crystal; space group; system; theory; ν (Hill average); polycrystalline longitudinal sound velocity [km/s]; S-wave velocity of the polycrystalline material [km/s]; θD from elastic constants [K]; experiment
SrLaAu2Sb2; P-3m1; -; DFT-PBEsol; 0.291; 3.417; 1.855; 206.0; -
rock-salt BaTe; Fm-3m; -; PET-OMAD-S (machine-learned potential); 0.278; 3.114; 1.728; 165.0; -
L12 TiAl3; Pm-3m; -; DFT-r2SCAN; 0.221; 8.018; 4.797; 634.4; TiAl3 (I4/mmm): Poisson's ratio 0.16 (single crystal), Debye temperature 681 K (single crystal, 295 K, from elastic constants, ultrasonic velocities)
cubic Ni4PdSc; F-43m, #216; -; SG4; 0.293; 5.955; 3.220; 461.7; -
zincblende CuBr; -; at 1.5 GPa; DFT-PBEsol; 0.412; 3.741; 1.450; 176.6; CuBr (F-43m) at ambient pressure: longitudinal speed of sound 3.33 km/s (single crystal, low temperature, resonant Brillouin scattering), Debye temperature 207 K (300 K)
orthorhombic SnCoFeMn; Pmmm, #47; -; DFT-PBEsol; 0.318; 5.315; 2.747; 387.9; -
orthorhombic MoTiNb2; Cmm2, #35; -; DFT-PBEsol; 0.390; 5.326; 2.264; 298.9; MoTiNb2 (alloy, Im-3m): Debye temperature 322 K (calorimetric, T^3 term of low-temperature heat capacity)
cubic AlSr3O; Pm-3m, #221; -; DFT-PBEsol; 0.306; 4.244; 2.244; 250.0; -